crystal & space group & system & method & remark & average volume per atom [Å³/atom] & experimental value \\
\hline
Na2Li2OTe & No. 166 & - & PBE & - & 21 & - \\
NbW2Mo & P2/m & - & AM05 & - & 16 & - \\
TiAl & P-6m2 & - & LAK & - & 17 & - \\
aluminium nitride & No. 194 & - & PBE+D2 & - & 15 & AlN (P63mc): volume 10.43 Å³/atom (diffraction) \\
BiNbSe4 & No. 10 & +3% biaxial strain in the (100) plane & PBE+D3(BJ) & - & 26 & - \\
ordered NbW0.5Mo0.5O4 & No. 12 & - & PET-OMat-S (machine-learned potential) & doubtful: it relaxed to a cell whose proportions differ from the given one's by over 8% & 12 & - \\
CsW3O9 & P6/mmm & at 10 GPa & PBEsol & - & 13 & - \\
titanium(IV) oxide-II & No. 60 & -2% uniaxial strain along [010] & GFN1-xTB (tight binding) & - & 9 & unstrained TiO2 (P42/mnm): volume 10.39 Å³/atom (diffraction) \\
rock-salt tin(II) selenide & - & - & PBEsol & - & 26 & volume 27.27 Å³/atom (diffraction) \\
VMoAs2 & No. 156 & - & PET-OMat-S (machine-learned potential) & - & 16 & - \\
Ba2LaTaO6 & C2/m & - & MACE-MPA-0 (machine-learned potential) & - & 17 & - \\
Ge2Sc2SeTe4 & No. 8 & - & MACE-MPA-0 (machine-learned potential) & - & 29 & - \\